NaTl3VCl6 (R-3m, no. 166) was studied in r²SCAN+U+rVV10, where its volume equals 29.0 Å³/atom.
CaVF5 (C2/c, no. 15) was studied in r²SCAN+U, where its volume equals 14.5 Å³/atom.
Tl2NiNp3O12 (C2/m, no. 12) was studied in DFT (r2SCAN), where its volume equals 17.2 Å³/atom.
Within DFT (r2SCAN), ordered Sn0.5Ge0.25Si0.25 (I-42d, no. 122) is found to have a volume of 27.9 Å³/atom.
PbMn(SO4)2 (P4_32_12, no. 96) was studied in r²SCAN+U, where its volume equals 13.2 Å³/atom. Measurements on it find a volume of 13.06 Å³/atom (diffraction).
NiRhAuSn (F-43m, no. 216) was studied in DFT (r2SCAN), where its volume equals 15.4 Å³/atom.
CsNpCuPo3 (Cmcm, no. 63) was studied in r²SCAN+rVV10, where its volume equals 36.8 Å³/atom.
PrZn2 (Imma, no. 74) was studied in DFT (r2SCAN), where its volume equals 21.5 Å³/atom.